Computed values

Calculations on BaMnAs2O8 [C2/m] with PBE0 yield a largest spin moment on one atom of 2.912 μB.
With DFT (PBEsol), we obtain for LaEuTi2O6 [P4/mmm] a largest spin moment on one atom of 6.560 μB.
Calculations on BaCaMnO4 [I4mm] with r2SCANh yield a largest spin moment on one atom of 2.640 μB.
Calculations on MgMnO3 [Cmcm] with r2SCAN meta-GGA (remark: not the ground state) yield a largest spin moment on one atom of 2.268 μB. Measurements on MgMnO3 (R-3) find an ordered moment of 2.527 μB (for Mn, 3 K, powder neutron diffraction).
With MS2, we obtain for TlAgMnSnBr6 [R3] a largest spin moment on one atom of 4.368 μB.
With MGGAC, we obtain for Ag2MnF6 [C2/m] a largest spin moment on one atom of 2.893 μB.
Calculations on TlAgMnSnI6 [R3] with DSH yield a largest spin moment on one atom of 4.680 μB and a median energy of the optical transitions of 6.162 eV.
Calculations on ReO3-type FeF3 [Pm-3m] (parallel spins) with r2SCAN meta-GGA yield a largest spin moment on one atom of 4.085 μB. In the lab, FeF3 (pyrochlore, Fd-3m) shows an ordered moment of 3.32 μB (for Fe, neutron diffraction).